(100)-oriented CoW2B2 surface (space group Immm), 7.9 Å thick
functional: DFT (PBE)
remark: doubtful: it includes the strain energy of another functional's geometry
E_surf: 3.9 J m⁻²

WSTe (space group R3m), 2D form, 1-layer-thick film
functional: MACE-MPA-0+D3(BJ) (machine-learned potential)
formation energy: -0.3 eV atom⁻¹

(10-10)-oriented NiRu surface (space group R-3m), 6.0 Å thick
functional: DFT (PBE)
density of states within about 0.2 eV of the Fermi energy: 1.829 states/eV per atom

β-TaNO
functional: HSE06@PBE
calculated minimum direct energy gap: 3.502 eV
measured: smallest direct gap 2.67 eV (powder, optical)

(11-20)-oriented InN surface, 8.8 Å thick
functional: DFT (PBEsol)
VBM depth below vacuum: 5.4 eV

(11-20)-oriented CdSiCTe surface (space group R3m), 7.8 Å thick
functional: DFT (PBEsol)
E_surf: 0.5 J m⁻²

Si4Ge3Sn (space group P3m1), boron substituting for silicon (B_Si) (next to 4 Si), 1-in-16 replacement
functional: revPBE
remark: doubtful: it includes the strain energy of another functional's geometry
energy of substitution: 0.9 eV

MgP2SnS6 (space group C2)
functional: rev-vdW-DF2
electron effective mass: 0.88 m_0

Zn2STe (space group R3m)
functional: DFT (PBE)
remark: doubtful: it includes the strain energy of another functional's geometry
formation energy: -0.6 eV atom⁻¹

(100)-oriented SnPdAuAg surface (space group Pmn21), 9.4 Å thick
functional: DFT (PBEsol)
density of states within about 0.2 eV of the Fermi energy: 0.419 states/eV per atom

Ca2PbF6 (space group P-3m1), (10-10) surface, 13.9 Å film
functional: RPBE
EA: 1.4 eV

(11-20)-oriented CuPt-ordered AlGaAs2 surface (space group R3m), 16.0 Å thick
functional: DFT (PBE)
remark: doubtful: it includes the strain energy of another functional's geometry
E_surf: 0.7 J m⁻²

BiTe (space group P-3m1), bromine substituting for tellurium (Br_Te) (site 2 of 3), 1-in-18 replacement
functional: SevenNet-0+D3(BJ) (machine-learned potential)
energy of substitution: -0.7 eV

HgSb4 (space group P21/c), (001) surface, 9.5 Å film
functional: DFT (PBE)
mean NN distance: 2.888 angstrom
film thickness t from the outermost nuclear positions: 7.072 angstrom
minimum atomic pair distance r_min: 2.825 angstrom

tetragonal NbLaO4
functional: DFT (PBEsol)
lattice parameter a: 5.368 angstrom
unit-cell parameter c: 11.49 angstrom
ρ_calc: 5.937 g cm⁻³
mean NN distance: 1.969 angstrom
minimum atomic pair distance r_min: 1.867 angstrom
measured: NbLaO4 (monoclinic, C2/c): density 5.906 g/cm³ (powder, X-ray density, XRD unit cell)

NiAl2O4 (space group Fd-3m)
functional: RPBE
largest local spin magnetic moment μ_spin: 1.602 μ_B

NbMo3S5Se3 (space group P3m1)
functional: GFN1-xTB (tight binding)
density of states within about 0.4 eV of the Fermi energy: 0.319 states/eV per atom

Sn2HfSe6 (space group C2/m), 2D form, 2-layer
functional: PBE+D3(BJ)
mean NN distance: 2.700 angstrom
vertical height h between the lowest and highest atoms: 9.307 angstrom
avg. interlayer spacing: 6.087 angstrom

AlWZrC (space group P-6m2), neutral zirconium vacancy (V_Zr), calculated in a cell of 32 atoms
functional: DFT (PBEsol)
density of states within about 0.4 eV of the Fermi energy: 0.540 states/eV per atom

WNbS4 (space group P-6m2), neutral tungsten-on-niobium antisite defect (W_Nb), 24 atoms per supercell, pure elements as reference
functional: MACE-MPA-0 (machine-learned potential)
remark: doubtful: it includes the strain energy of another functional's geometry
E_f: 0.3 eV

baddeleyite (ZrO2)
functional: PET-MAD-S 1.6 (machine-learned potential)
atomic volume: 12 Å³/atom
measured: volume 11.74 Å³/atom (diffraction)

BaAu5 (space group P6/mmm), neutral C interstitial, 36-atom cell, Au-rich
functional: DFT-LDA
E_f: 4.1 eV

(110)-oriented MgAgAs-type SnAuSc surface, 4.6 Å thick
functional: DFT-LDA
remark: doubtful: it includes the strain energy of another functional's geometry
E_surf: 1.5 J m⁻²

MgZnO2 (space group P-4m2)
functional: r2SCAN+rVV10
calculated largest energy gap near the Fermi level: 2.545 eV
calculated energy gap between occupied and unoccupied states: 2.545 eV
measured: Mg0.5Zn0.5O (alloy): band gap 4.5 eV (film)